SnSi2 (P-3m1) | DFT-r2SCAN | formation energy per atom: 0.21 eV/atom
Ag3SCl (R3) | PET-MAD-S 1.6 (machine-learned potential) | formation energy per atom: -0.32 eV/atom
NiSi (F-43m) | DFT (LDA) (remark: doubtful: it includes the strain energy of another functional's geometry) | formation energy per atom: 0.27 eV/atom [measured: NiSi (Pnma): formation enthalpy -86.3 kJ/mol]
LiIrSc2 (Fm-3m) | DFT (LDA) | formation energy per atom: -0.68 eV/atom
BaSnHfZrO6 (I-4) | DFT-r2SCAN | formation energy per atom: -3.16 eV/atom
ZrWSe2Te2 (P3m1) | PBE+D3(BJ) | formation energy per atom: -0.59 eV/atom
Ba3ZrTi2Se9 (P4mm) | SevenNet-l3i5 (machine-learned potential) | formation energy per atom: -1.49 eV/atom
Sr2SnTiO6 (P4/mmm) | DFT-PBEsol | formation energy per atom: -2.77 eV/atom